Simulation summary

tetragonal PdTa2 (space group #129), (100) slab, t_film = 8.2 Å; rVV10; mean density of states in a window of roughly ±0.2 eV centred on E_F 1.035 states/eV per atom
orthorhombic Bi2MgSr2 (space group #36), (110) slab, t_film = 4.7 Å; optPBE-vdW (remark: doubtful: it includes the strain energy of another functional's geometry); surface energy σ 0.63 J m-2
hexagonal Ni3Si2Y (space group #194); GGA-PBEsol; mean density of states in a window of roughly ±0.4 eV centred on E_F 0.591 states/eV per atom
triclinic Cu2SSe3SiZn (space group #1), neutral vacant selenium site (Vac_Se) (site 1 of 2), periodic cell with 40 atoms; HSE; calculated HOMO-LUMO gap 1.112 eV
trigonal BiGeLiTe3 (space group #156), (11-20) slab, t_film = 4.3 Å; r²SCAN; surface energy σ 0.18 J m-2
tetragonal CdCl5Cs3 (space group #140), indium substitutional on cadmium (In_Cd), 1-in-4 replacement; r²SCAN; cell spin magnetic moment 1 Bohr magnetons; highest spin magnetic moment among all atomic sites 0.307 Bohr magnetons
In8P5As3 (space group Cm); MACE-MPA-0+D3(BJ) (machine-learned potential); formation enthalpy -0.18 eV/atom
trigonal CF2Sc2 (space group #164), 2D sheet, 4-layer; rVV10; cleavage energy 0.48 J m-2
tetragonal O3SZn4 (space group #121), chlorine substitutional on sulfur (Cl_S), 1-in-4 replacement; r²SCAN; calculated width of the largest electronic gap close to E_F 1.183 eV; calculated HOMO-LUMO gap 0.000 eV
orthorhombic CClLa2N3 (space group #65); r²SCAN; unit-cell parameter a 9.630 Å; length of lattice vector b 13.45 Å; lattice parameter c 3.946 Å [experiment: a = 9.634, b = 13.391, c = 3.957 Å (293 K, diffraction, on the paper's own axes)]
monoclinic Co2Cu3Ni2 (space group #8); PBEsol+DMFT; highest long-lived on-site d-electron moment in the paramagnetic (PM) phase 0.790 Bohr magnetons; largest equal-time local magnetic moment of any d shell 1.606 Bohr magnetons; quasiparticle mass enhancement 2.129
monoclinic Br4InK2Na (space group #10), thallium substitutional on indium (Tl_In), 1-in-4 replacement; HSE; calculated width of the largest electronic gap close to E_F 3.778 eV; calculated HOMO-LUMO gap 3.778 eV